DFT results

[DFT (PBEsol)] tantalum niobium carbide (Ta4Nb3C7) (R-3m), +3% (0001) biaxial strain: mean atomic volume = 11.4 Å^3/atom
[DFT-LDA] ilmenite-type LiNbO3 (R-3), -1.5% (0001) biaxial strain: computed energy band gap = 3.85 eV; vs experiment: unstrained LiNbO3 (R3c): band gap = 3.88 eV (UV absorption edge)
[DFT (PBE)] cobalt nickel silicide (CoNiSi2) (Pmn21), -1.5% (100) biaxial strain: lattice parameter a = 3.245 angstrom, b lattice parameter = 5.143 angstrom, length of lattice vector c = 5.713 angstrom, density = 6.054 g/cm3, average nearest-neighbor distance = 2.273 angstrom, shortest center-to-vertex distance in the Co coordination polyhedron = 2.287 angstrom
[DFT-LDA] Zr2S3Te (P3m1), -3% biaxial strain in the (0001) plane: computed energy band gap = 0.00 eV